Computed values

Ag2ZnIn in Fmmm
functional: r2SCAN meta-GGA
cell parameter a: 5.904 Å
b-axis length: 5.935 Å
c: 8.130 Å
ρ: 9.231 g/cm3
mean NN distance: 2.917 Å
mean interatomic distance between indium and its 12 nearest neighbouring atoms: 2.932 Å

Ba₂TiMnSe₆ in P3̄m1, no. 164, (0001)-plane biaxial strain: +2.25%, cell clamped out of plane
functional: r2SCAN meta-GGA
remark: not the ground state
near-Fermi-level density of states (DOS, window half-width ≈ 0.2 eV): 0.183 states/eV per atom
spin polarization P close to the Fermi level: 41.11 %
largest on-site spin moment: 3.311 μB
E_strain: 7.663 meV atom⁻¹
mean in-plane normal stress in the tension-positive convention: 1.988 GPa

TiMo₄Al₃ in I4/mmm, no. 139
functional: DFT (PBEsol)
remark: doubtful: the cell is unstable against strain in DFT
elastic modulus C11: 189.0 GPa
elastic modulus C12: 266.4 GPa
elastic modulus C13: 124.8 GPa
elastic modulus C33: 296.2 GPa
elastic modulus C44: 81.56 GPa

1T-HfS2 in P-3m1
functional: LDA+SOC
calculated electronic band gap: 0.87 eV
observed: band gap 1.9 eV

MnCoNi4 in Pmm2, at 5 GPa
functional: rVV10
net spin moment: 1.09 Bohr magnetons per atom

HfTe in P6̄m2, no. 187
functional: r2SCAN meta-GGA
near-Fermi-level density of states (DOS, window half-width ≈ 0.2 eV): 0.114 states/eV per atom

LuRu2P2 in I4/mmm
functional: r2SCAN meta-GGA
formation energy: -1.09 eV per atom

ScCu₅ in F4̄3m, no. 216
functional: TPSS
remark: doubtful: it includes the strain energy of another functional's geometry
formation energy: -0.15 eV per atom

Sc₃InN₄ in P4/mmm, no. 123, uniaxial ε_[001] = +1.5%, ε_⊥ = 0
functional: DFT (PBEsol)
E_strain: 2.621 meV atom⁻¹
uniaxial normal stress (compression negative): 4.821 GPa

TeO₃ in Pnna, no. 52
functional: HSE06 hybrid DFT
calculated electronic band gap: 3.29 eV
observed: TeO3 (VF3-type rhombohedral (phase I, beta-TeO3), R-3c): band gap 3.25 eV (powder)

Rb₂CaMgAs₂ in P4̄m2, no. 115
functional: r2SCAN meta-GGA
electron band mass: 0.19 m_0

Y₂Fe₂Ga in Immm, no. 71
functional: PBEsol+SOC
net spin moment: 0.48 Bohr magnetons per atom

Ta₄Nb₃ in P6/mmm, no. 191, (0001) biaxial strain, ε = -3.6%
functional: r2SCAN-L
calculated electronic band gap: 0.00 eV

Sr₂AgP in R3̄m, no. 166
functional: HSE06 hybrid DFT
calculated minimum vertical band gap: 1.148 eV
m_h* (harmonic average over directions): 1.369 m_0

beta-Ga2O3 in C2/m, -0.8% uniaxial strain along [100]
functional: vdW-DF2
calculated electronic band gap: 1.51 eV
observed: unstrained Ga2O3 (C2/m): band gap 4.9 eV (bulk)

HfAu₂Cu in P4/mmm, no. 123
functional: r2SCAN meta-GGA
formation energy: -0.31 eV per atom